mBJ run on monoclinic scandium indium nitride Sc₄InN₅ in C2/m finished: orientationally averaged effective hole mass (harmonic average) = 0.672 m_e
SevenNet-0 (machine-learned potential) run on Hf3NbO8 in Amm2 finished: average volume per atom = 11.2 A^3/atom
PBE+D3 run on monoclinic Ga₃AlP₃As in Cm, +3% biaxial strain in the (001) plane finished: average volume per atom = 22.1 A^3/atom
GGA-PBE run on trigonal MoSSe in P-3m1 (remark: doubtful: it includes the strain energy of another functional's geometry) finished: heat of formation = -0.76 eV per atom
PET-OMat-S+D3(BJ) (machine-learned potential) run on orthorhombic Zr₂N₂ClBr in Pmm2 finished: average volume per atom = 20.4 A^3/atom
PET-OMat-S (machine-learned potential) run on InBNSb in P3m1 (remark: doubtful: it includes the strain energy of another functional's geometry) finished: heat of formation = 0.59 eV per atom
r²SCAN run on TiSn3S3Se5 in P3m1 finished: theoretical direct band gap = 0.586 eV
PBE+D3 run on trigonal gallium indium nitride GaIn₅N₆ in P3m1 finished: theoretical band gap = 0.00 eV
GGA-PBE run on tetragonal ScGeSbTe₄ in I-4m2, +0.75% biaxial strain in the (001) plane finished: lattice strain perpendicular to the (001) planes = -0.117 %
r²SCAN run on tetragonal Pt₂GeSi in P4/mmm, at 8 GPa finished: average DOS within approximately ±0.2 eV of the Fermi level = 0.441 states/eV per atom, Fermi velocity averaged over the Fermi surface = 7.333 10⁵ m/s
r²SCAN run on rhombohedral intermetallic W₄Cr in R-3m finished: average volume per atom = 14.9 A^3/atom
GW (G0W0@PBEsol) run on zinc-blende ZnS in F-43m, +2% uniaxial strain along [111], other dimensions held finished: theoretical direct band gap = 3.179 eV [expt.: unstrained ZnS (F-43m): band gap = 3.7 eV (295 K, optical transmission)]
HSE run on tetragonal perovskite lead titanate, -2% biaxial strain in the (110) plane finished: theoretical direct band gap = 3.529 eV
PET-MAD-S 1.6 (machine-learned potential) run on GeTaCSn in P3m1 finished: average volume per atom = 18.9 A^3/atom
LDA run on tetragonal HfTiO₄ (hafnium titanate) in I-4m2, at 20 GPa finished: relative volume variation = -8.592 %
r²SCAN run on CoNi3Si8 in Pmmm, -1.5% biaxial strain in the (001) plane finished: longest center-to-vertex distance in the Ni coordination polyhedron = 2.333 Å, lattice strain perpendicular to the (001) planes = 0.990 %
WC run on cubic Si₃As₄ in I-43d (remark: doubtful: it includes the strain energy of another functional's geometry) finished: heat of formation = 0.15 eV per atom
PET-OMat-S (machine-learned potential) run on hexagonal Cr₂PAs in P-6m2 finished: heat of formation = -0.27 eV per atom
GGA-PBEsol run on hexagonal tungsten molybdenum nitride WMoN₂ in P6₃/mmc, -1.5% biaxial strain in the (0001) plane finished: average DOS within approximately ±0.2 eV of the Fermi level = 0.323 states/eV per atom, strain energy = 11.31 meV per atom, mean in-plane stress σ_∥ (positive = tensile) = -12.55 GPa
MACE-MPA-0 (machine-learned potential) run on trigonal Bi₂SbTe₂S in P-3m1 (remark: without LO-TO splitting) finished: ω_max(Γ) = 133 cm^-1
GGA-PBEsol run on tungsten molybdenum oxide WMoO₆, two-dimensional structure, +1% uniaxial strain in its plane, at right angles to a shortest lattice vector (remark: doubtful) finished: E_vac − E_VBM = 8.64 eV
GGA-PBE run on rhombohedral Ga₇P₅As₂ in R3m, +3% biaxial strain in the (10-10) plane, other dimensions held finished: theoretical direct band gap = 0.416 eV
PET-OMat-S (machine-learned potential) run on tetragonal GeSi₁₁ in P-4m2, +1.2% biaxial strain in the (001) plane finished: strain energy = 2.951 meV per atom, mean in-plane stress σ_∥ (positive = tensile) = 1.899 GPa
PET-OMat-S (machine-learned potential) run on rhombohedral manganese nickel gold arsenide Mn₂NiAuAs₂ in R3m finished: heat of formation = -0.06 eV per atom